DFT results

| Formula | Symmetry | Case | Functional | Remark | Result | lab value |
|---|---|---|---|---|---|---|
| MgCN2 | I-42d | - | MS1 | - | computed minimum direct band gap 4.883 eV | - |
| Ga<sub>4</sub>Al<sub>2</sub>Sb<sub>3</sub>As<sub>3</sub> | P-4m2 | - | r2SCANh | - | computed minimum direct band gap 1.060 eV | - |
| SiGe5 | P-4m2 | - | SOGGA | - | computed minimum direct band gap 0.230 eV | - |
| In<sub>2</sub>GaP<sub>2</sub>Sb | I-4m2 | - | evGW0@r2SCAN | - | computed minimum direct band gap 0.847 eV | - |
| Cd3Ga3Te2SeI3 | P31m | - | ωB97X | - | computed minimum direct band gap 5.786 eV | - |
| SnSi5N8 | Pm | - | HSE06 | - | computed minimum direct band gap 4.696 eV | - |
| Bi<sub>2</sub>O<sub>2</sub>Se | I4/mmm | - | PBEsol | - | computed minimum direct band gap 1.444 eV | - |
| Cd<sub>2</sub>BeSSe<sub>2</sub> | P3m1 | - | AM05 | - | computed minimum direct band gap 0.949 eV | - |
| β-SeO<sub>2</sub> | - | (001) biaxial strain, ε = -0.8% | evGW@r2SCAN | - | computed minimum direct band gap 6.603 eV | - |
| CaSnF6 | P312 | - | vdW-DF2 | - | computed minimum direct band gap 4.889 eV | - |
| CsHgBiF<sub>6</sub> | P3 | - | evGW@r2SCAN | - | computed minimum direct band gap 6.380 eV | - |
| HfTi<sub>4</sub>S<sub>3</sub>Se<sub>7</sub> | P3m1 | lattice fixed to that of HfSn<sub>4</sub>S<sub>3</sub>Se<sub>7</sub> | HSEsol | - | computed minimum direct band gap 0.741 eV | - |
| ZnY<sub>4</sub>Se<sub>7</sub> | Cm | - | r2SCAN | - | computed minimum direct band gap 1.523 eV | - |
| SrLa<sub>2</sub>S<sub>2</sub>F<sub>4</sub> | I4/mmm | - | HISS+SOC | - | computed minimum direct band gap 3.066 eV; directionally averaged hole effective mass (harmonic mean) 0.586 mₑ; Hill shear modulus 49.80 GPa; polycrystalline Young's modulus (Hill) 127.0 GPa; elastic stiffness constant C<sub>11</sub> 164.3 GPa; elastic stiffness constant C<sub>12</sub> 56.56 GPa | - |
| Al3BN2As2 | Cm | - | HSE06 | - | computed minimum direct band gap 0.655 eV | - |
| Hf2TiSe6 | R-3 | +1.5% biaxial strain in the (0001) plane | optB88-vdW | - | computed minimum direct band gap 0.573 eV | - |
| wurtzite ZnS | P63mc | +3% shear strain between [0001] and [11-20] | HSE06 | - | computed minimum direct band gap 3.416 eV | unstrained ZnS (2H, P63mc): band gap 3.91 eV (2 K, gap at Gamma) |
| Ga<sub>2</sub>Al<sub>4</sub>Sb<sub>3</sub>As<sub>3</sub> | Pmm2 | - | TASK | - | computed minimum direct band gap 1.615 eV | - |
| Al<sub>4</sub>NP<sub>3</sub> | P-4m2 | - | ωB97X | - | computed minimum direct band gap 6.513 eV | - |
| NaSbS<sub>2</sub> | C2/c | - | TASK | doubtful: the result may owe much to the strain of another method's geometry | computed minimum direct band gap 1.233 eV | NaSbS2 (alloy, Fm-3m): smallest direct gap 2.0 eV (film, optical absorption) |
| BeZnS<sub>2</sub> | P-4m2 | (001)-plane biaxial strain: +3%, cell clamped out of plane | rSCAN | - | computed minimum direct band gap 3.657 eV | - |
| KInCl4 | I-4 | - | GW (G₀W₀@HSE06) | - | computed minimum direct band gap 6.942 eV | - |
| YBiO<sub>2</sub>S | P3m1 | - | LDA | - | computed minimum direct band gap 2.701 eV | - |
| BaAlGaPo<sub>4</sub> | I222 | - | HSE06 | - | computed minimum direct band gap 1.476 eV | - |